Computed values

With hybrid DFT (HSE06), we obtain for AgInAu₂ in Pmm2 a cell volume per atom of 19.0 Å³/atom.
Calculations on KBC in P6̄m2 with DFT (r2SCAN) yield a cell volume per atom of 11.6 Å³/atom.
With r2SCAN-L, we obtain for Au₃Cu₅ in Cmmm a cell volume per atom of 14.2 Å³/atom.
Calculations on ordered Ba₀.₅Sr₀.₅ZnIn in Cm with r2SCAN+SOC yield a cell volume per atom of 28.1 Å³/atom.
With MS0, we obtain for Mo₃Ru in Immm a cell volume per atom of 15.1 Å³/atom.
Measurements on unstrained GaNbO4 (C2) find a volume of 12.59 Å³/atom (diffraction). Calculations on gallium orthoniobate in C2/m (-0.75% biaxial strain in the (001) plane) with PET-MAD-S 1.6 (machine-learned potential) yield a cell volume per atom of 12.3 Å³/atom.
Calculations on strontium aluminum tantalate in C2/m with DFT (r2SCAN) yield a cell volume per atom of 11.8 Å³/atom.
Calculations on Ba2O in P4/nmm with DFT (r2SCAN) yield a cell volume per atom of 41.7 Å³/atom.
With DFT (r2SCAN), we obtain for ordered ZnS₀.₂₅Te₀.₇₅ in Cm a cell volume per atom of 26.1 Å³/atom.
Experiment gives CuAlO2 (P63/mmc) at ambient pressure a volume of 9.99 Å³/atom (diffraction). With DFT-PBEsol, we obtain for 2H-copper aluminum dioxide (at 8 GPa) a cell volume per atom of 9.5 Å³/atom.
With r2SCAN+D3(BJ), we obtain for silver metagermanate in P2₁2₁2₁ a cell volume per atom of 14.1 Å³/atom.
With r2SCAN+rVV10, we obtain for Hf₂Zr₂C in P3̄m1 a cell volume per atom of 19.0 Å³/atom.
Experiment gives PtSn (P63/mmc) a volume of 19.78 Å³/atom (diffraction). Calculations on NiAs-type PtSn with TPSS yield a cell volume per atom of 20.4 Å³/atom.
With PET-MAD-S 1.6 (machine-learned potential), we obtain for NbPt in Amm2 a cell volume per atom of 16.6 Å³/atom.
With PET-MAD-S 1.6+D3(BJ) (machine-learned potential), we obtain for BeCdSe₂ in P4̄m2 (-0.5% biaxial strain in the (001) plane) a cell volume per atom of 21.9 Å³/atom.
Experiment gives K3AgO2 (P212121) a volume of 21.24 Å³/atom (diffraction). With MACE-MPA-0 (machine-learned potential), we obtain for K₃AgO₂ in Ibam a cell volume per atom of 21.8 Å³/atom.
Calculations on ZrRhPdAu in Pmmm (+0.8% uniaxial strain along [010]) with PET-MAD-S 1.6 (machine-learned potential) yield a cell volume per atom of 16.4 Å³/atom.
Calculations on SrLu₂S₂H₄ in I4/mmm with SOGGA yield a cell volume per atom of 14.0 Å³/atom.
Calculations on LiRhSe₂ in R3̄m with DFT-PBEsol yield a cell volume per atom of 17.9 Å³/atom.
Calculations on Zr₂P₂O in C2/m (-3% biaxial strain in the (100) plane) with HISS+SOC yield a cell volume per atom of 18.0 Å³/atom.
As measured, NbS (P63/mmc) has a volume of 15.42 Å³/atom (diffraction). Calculations on NiAs-type niobium(II) sulfide with r2SCAN+SOC yield a cell volume per atom of 15.8 Å³/atom.
Calculations on Ni₂Ga₂Sn in P3̄m1 with DFT-PBEsol yield a cell volume per atom of 15.1 Å³/atom.
With Stillinger-Weber (force field), we obtain for ordered Hg₀.₂Zn₀.₈Se₀.₄Te₀.₆ in R3m (+2.4% uniaxial strain along [11-20]) a cell volume per atom of 27.1 Å³/atom.
With DFT (r2SCAN), we obtain for PdAuPtSn₂ in P3m1 a cell volume per atom of 19.6 Å³/atom.